Calculated properties

* TaSn4S10 [P-3m1, no. 164], neutral sulfur-site vacancy (V(S)) (site 3 of 5), 45 atoms/cell: rVV10 average displacement of first-nearest-neighbor atoms away from the defect site -0.049 Å, maximum atomic displacement in the host lattice 0.112 Å
* B4N3P [Cm, no. 8], silicon at the nitrogen position (Si(N)) (site 2 of 3), substituted fraction x = 1/12: DFT-PBE energy of substitution 4.63 eV
* HgCd2ZnO4 [P3m1, no. 156], (11-20) face, film thickness 3.5 Å: SevenNet-0 (machine-learned potential) surface energy γ 0.31 J/m^2
* NaAlGe [P4/nmm, no. 129], (100) face, film thickness 4.2 Å: DFT-PBEsol EA 3.08 eV
* Cs2SnI6 [Fm-3m, no. 225]: PET-MAD-S 1.6 (machine-learned potential) mean atomic volume 44.9 Å³/atom [expt.: volume = 43.67 Å³/atom (293 K, diffraction)]
* In3AlP3Sb [R3m, no. 160], neutral aluminum-site vacancy (V(Al)), 32-atom supercell, elemental reference states: MACE-MPA-0+D3(BJ) (machine-learned potential) ΔEf 3.23 eV
* Mo4Te5Se3, sheet: PET-OMat-S (machine-learned potential) (remark: doubtful: the cell and its end members may not have kept one structure) mixing enthalpy ΔH_mix with respect to MoSe2 and MoTe2 in the same 2D structure 11.54 meV/atom
* SnSi2 [I4/mmm, no. 139]: SCAN DOS near EF (about ±0.2 eV) 0.434 states/eV per atom, average band velocity magnitude at EF 13.17 10⁵ m/s
* Ti3SnSe8 [P-3m1]: DFT (LDA) (remark: doubtful: it includes the strain energy of another functional's geometry) formation energy per atom -0.88 eV atom⁻¹
* NaInTe2 [I4/mcm, no. 140]: PBEsol+D3(BJ) electron effective mass 0.24 m_0
* Mn2SeTe [P4mm], sheet, 3 layers: rev-vdW-DF2 DOS near EF (about ±0.2 eV) 0.664 states/eV per atom, spin polarization around the Fermi energy 45.20 %, largest on-site spin moment 1.573 μ_B
* L12 Cu3Au: WC (remark: doubtful: it includes the strain energy of another functional's geometry) formation energy per atom -0.02 eV atom⁻¹ [expt.: formation enthalpy = -26.8 kJ/mol (L12)]
* Ga4Al2P5As [Pmm2, no. 25], neutral gallium-on-phosphorus antisite defect (Ga(P)) (site 5 of 5), 48 atoms/cell: DFT-PBEsol (remark: doubtful: the moment doesn't fit the electron count, so bands are partly filled on this k-mesh) net spin magnetization integrated over the cell 0.669 μ_B, largest on-site spin moment 0.071 μ_B
* CdSnMoO6 [P312]: DFT-PBE (remark: without LO-TO splitting) highest-frequency Γ mode without LO–TO splitting 708 1/cm
* CoAl [R-3m, no. 166], neutral cobalt-site vacancy (V(Co)), 32-atom supercell, Al-rich conditions: SevenNet-l3i5 (machine-learned potential) ΔEf 0.50 eV
* YAlO3 [R-3c, no. 167], (11-20) face, film thickness 10.5 Å: HSE06@PBE calculated direct band gap 5.803 eV
* CuP2 [P2_1/c, no. 14], (001) face, film thickness 13.9 Å: DFT-PBEsol IP 5.31 eV
* Bi2FeAlO6 [R3], Ti substituting for Bi (site 2 of 2), 1 in 8: B3LYP (remark: not the ground state) calculated widest band gap in the vicinity of the Fermi level 2.096 eV, calculated energy separation between the highest filled and lowest empty states 0.552 eV, net spin magnetization integrated over the cell 19 μ_B, largest on-site spin moment 4.115 μ_B
* Y3AlN4 [R-3m, no. 166], (11-20) face, film thickness 8.3 Å: DFT-PBEsol surface energy γ 2.10 J/m^2
* W3Au5 [Im-3m, no. 229]: optB88-vdW mean atomic volume 17.2 Å³/atom
* Ga3Al2As2P3 [Cm, no. 8]: DFT-r2SCAN (remark: doubtful: it includes the strain energy of another functional's geometry) excess enthalpy over a mechanical mixture of Cm Ga3Al2P5 and Cm Ga3Al2As5 11.87 meV/atom
* Mg2SiO4 [P-3m1, no. 164]: DFT-r2SCAN calculated widest band gap in the vicinity of the Fermi level 5.625 eV, calculated energy separation between the highest filled and lowest empty states 5.625 eV [expt.: Mg2SiO4 (forsterite, Pnma): optical gap = 7.5 eV (single crystal, onset of absorption, possibly excitonic, band gap may be higher, optical transmission)]
* HfSnSiGeO8 [Cmm2, no. 35]: DFT-PBEsol average bond length from Hf to its 6 closest atoms 2.047 Å
* AgNO2 [Imm2, no. 44], atomically thin sheet, 2-layer slab: PBE+D3(BJ) cleaving energy 0.32 J/m^2